AgCd2AlSe4 (space group No. 42) by r2SCAN meta-GGA => unit-cell parameter a 8.591 angstrom, b 8.591 angstrom, unit-cell parameter c 11.57 angstrom, density ρ 5.252 g/cm³, average distance from each atom to its closest neighbor 2.495 angstrom
ZrSnSSe3, 2D sheet, uniaxial strain ε_yy = +1%, y in-plane and ⊥ shortest lattice vector by r2SCAN meta-GGA => unit-cell parameter a 3.761 angstrom, b 6.773 angstrom, average distance from each atom to its closest neighbor 2.582 angstrom, distance between the outermost atomic planes 3.106 angstrom, d_max from Sn to its first coordination shell 3.147 angstrom, in-plane strain perpendicular to the loading direction -0.270 %
La2Ni3ZnSb4 (space group No. 115), +0.5% strain applied along the [110] axis by GGA-PBEsol => unit-cell parameter a 4.521 angstrom, unit-cell parameter c 9.973 angstrom, density ρ 8.197 g/cm³, average distance from each atom to its closest neighbor 2.695 angstrom, smallest first-neighbour distance of antimony 2.478 angstrom, d_max from Sb to its first coordination shell 2.631 angstrom
Ge3Si (space group C2/m), +1.5% uniaxial strain along [100] by r2SCAN meta-GGA => unit-cell parameter a 26.38 angstrom, b 3.961 angstrom, unit-cell parameter c 6.853 angstrom, density ρ 4.581 g/cm³, average distance from each atom to its closest neighbor 2.418 angstrom, smallest first-neighbour distance of silicon 2.379 angstrom
TeAs2 (space group No. 164), pressure: 1 GPa by r²SCAN+D3(BJ) => unit-cell parameter a 3.909 angstrom, unit-cell parameter c 16.39 angstrom, density ρ 6.374 g/cm³, average distance from each atom to its closest neighbor 2.707 angstrom
FeGaI6 (space group Cm), at 0.5 GPa by HSE06+D3 => unit-cell parameter a 13.38 angstrom, b 8.150 angstrom, unit-cell parameter c 7.543 angstrom, density ρ 4.271 g/cm³, average distance from each atom to its closest neighbor 2.522 angstrom, smallest first-neighbour distance of gallium 2.487 angstrom
Zr2NbReS8 (space group No. 44), +1.5% strain applied along the [001] axis by r²SCAN+D3(BJ) => unit-cell parameter a 3.355 angstrom, b 24.56 angstrom, unit-cell parameter c 5.941 angstrom, density ρ 4.871 g/cm³, average distance from each atom to its closest neighbor 2.473 angstrom, smallest first-neighbour distance of niobium 2.499 angstrom
Ga4NPAs2 (space group No. 156), pressure: 2 GPa by r2SCAN meta-GGA => unit-cell parameter a 3.748 angstrom, unit-cell parameter c 12.34 angstrom, density ρ 5.238 g/cm³, average distance from each atom to its closest neighbor 2.226 angstrom, mean radius of the first coordination shell around the gallium site 2.292 angstrom
Mg2AgAlTe4 (space group No. 121) by HSE06 hybrid DFT => unit-cell parameter a 6.431 angstrom, unit-cell parameter c 12.47 angstrom, density ρ 4.467 g/cm³, average distance from each atom to its closest neighbor 2.693 angstrom, smallest first-neighbour distance of tellurium 2.626 angstrom, d_max from Te to its first coordination shell 2.831 angstrom
TaSeS (space group No. 160), ordered, space group R3m, 15% unlike pairs by r²SCAN+D3(BJ) => unit-cell parameter a 3.384 angstrom, unit-cell parameter c 75.15 angstrom, density ρ 7.808 g/cm³, average distance from each atom to its closest neighbor 2.530 angstrom
C7H4Cl2O (space group No. 4), -3% (001) biaxial strain by HSE06+D3 => unit-cell parameter a 3.785 angstrom, b 14.45 angstrom, unit-cell parameter c 6.459 angstrom, density ρ 1.646 g/cm³, average distance from each atom to its closest neighbor 1.250 angstrom, smallest first-neighbour distance of hydrogen 1.081 angstrom [measured: C7H4Cl2O (P21): a = 3.809, b = 14.889, c = 6.201 Å (single crystal, 120 K, single-crystal X-ray diffraction, on the paper's own axes)]
AgC4N3 (space group No. 46), +1.6% (010) biaxial strain by r²SCAN+D3(BJ) => unit-cell parameter a 7.967 angstrom, b 9.214 angstrom, unit-cell parameter c 6.488 angstrom, density ρ 2.761 g/cm³, average distance from each atom to its closest neighbor 1.316 angstrom, smallest first-neighbour distance of silver 2.135 angstrom [measured: AgC4N3 (Ima2): a = 8.008, b = 10.072, c = 6.228 Å (single crystal, 250 K, single-crystal X-ray diffraction, on the paper's own axes)]
NaAuH2S2 (space group No. 6) by r2SCAN meta-GGA => unit-cell parameter a 3.853 angstrom, b 4.391 angstrom, unit-cell parameter c 6.186 angstrom, density ρ 4.541 g/cm³, average distance from each atom to its closest neighbor 1.751 angstrom, conventional unit cell angle β 91.24 °
ordered Cd0.5Mg0.375Zn0.125S0.25Te0.75 (space group No. 8) by r2SCAN meta-GGA => unit-cell parameter a 30.11 angstrom, b 4.431 angstrom, unit-cell parameter c 7.690 angstrom, density ρ 4.747 g/cm³, average distance from each atom to its closest neighbor 2.671 angstrom, conventional unit cell angle β 104.8 °
wurtzite MgTe by HSE06 hybrid DFT => unit-cell parameter a 4.573 angstrom, unit-cell parameter c 7.441 angstrom, density ρ 3.744 g/cm³, average distance from each atom to its closest neighbor 2.795 angstrom, smallest first-neighbour distance of tellurium 2.795 angstrom, d_max from Te to its first coordination shell 2.801 angstrom [measured: a = 4.53, c = 7.38 Å (wurtzite), density 3.86 g/cm³ (wurtzite, calculated (X-ray) density)]
ordered Sn0.4Ge0.6Se0.4Te0.6 (space group No. 44) by GGA-PBEsol => unit-cell parameter a 4.162 angstrom, b 5.962 angstrom, unit-cell parameter c 21.31 angstrom, density ρ 6.255 g/cm³, average distance from each atom to its closest neighbor 2.833 angstrom